{"compound": "OsS2", "space_group": "Pa-3", "system": "on the lattice of FeS2", "method": "HSEsol", "remark": "doubtful: the step to a band edge, which was taken from another method's bands, may not hold here", "calculated minimum direct band gap [eV]": 1.214}
{"compound": "AlTa", "space_group": "No. 164", "method": "PBEsol", "DOS within ~0.2 eV of E_F [states/eV per atom]": 0.604, "average electron speed at the Fermi level [10⁵ m/s]": 4.209}
{"compound": "wurtzite SiGe", "system": "+3.6% biaxial strain in the (0001) plane", "method": "PBEsol", "shear modulus (VRH average) [GPa]": 50.66, "VRH-averaged elastic modulus E [GPa]": 119.0, "C11 [GPa]": 128.9, "C12 [GPa]": 24.10, "C13 [GPa]": 19.69, "C33 [GPa]": 166.3}
{"compound": "Mo2TaB6", "space_group": "No. 166", "method": "PBE", "atomic volume [Å3/atom]": 9.0}
{"compound": "wurtzite cadmium telluride", "space_group": "No. 186", "method": "PET-OMAD-S (machine-learned potential)", "softest optical mode frequency at q = 0 (negative if unstable) [cm⁻¹]": 27.24}
{"compound": "rock-salt BaTe", "space_group": "Fm-3m", "system": "+1.5% uniaxial strain along [110], other dimensions held", "method": "rSCAN", "m_h* (harmonic average over directions) [m₀]": 0.414, "E(ε) − E(0) [meV atom⁻¹]": 1.516, "uniaxial stress σ (positive in tension) [GPa]": 0.760}
{"compound": "zinc silicon nitride", "space_group": "No. 160", "system": "+1.5% biaxial strain in the (0001) plane", "method": "PBE+D3(BJ)", "C13 [GPa]": 81.25, "C33 [GPa]": 339.7, "C44 [GPa]": 74.70, "E(ε) − E(0) [meV atom⁻¹]": 5.573, "mean in-plane stress σ_∥ (positive = tensile) [GPa]": 5.622, "ν_H": 0.271}
{"compound": "InScN2", "space_group": "No. 156", "method": "r²SCAN", "atomic volume [Å3/atom]": 14.9}
{"compound": "ZnTl2Y3", "space_group": "No. 164", "method": "LDA", "calculated electronic band gap [eV]": 0.00}
{"compound": "vacancy-ordered double perovskite cesium hexachlorostannate", "system": "at 4.5 GPa", "experimental value": "Cs2SnCl6 (K2PtCl6 type (J1_1), Fm-3m) at ambient pressure: a = 10.37 Å", "method": "PBEsol", "a [angstrom]": 9.679, "crystal density [g/cm³]": 4.375, "mean NN distance [angstrom]": 2.648, "min. Cl–1NN distance [angstrom]": 2.427, "largest Cl–ligand distance in the first coordination shell [angstrom]": 2.427, "relative change in volume ΔV/V_0 [%]": -18.14}
{"compound": "zinc-blende boron nitride", "experimental value": "bulk modulus = 387 GPa (zincblende, X-ray diffraction under pressure)", "method": "PBEsol", "bulk modulus K [GPa]": 387}
{"compound": "AgCo2W", "space_group": "No. 123", "method": "MACE-MPA-0 (machine-learned potential)", "shear modulus (VRH average) [GPa]": 74.22, "VRH-averaged elastic modulus E [GPa]": 199.1, "C11 [GPa]": 298.7, "C12 [GPa]": 112.6, "C13 [GPa]": 203.9, "C33 [GPa]": 271.3}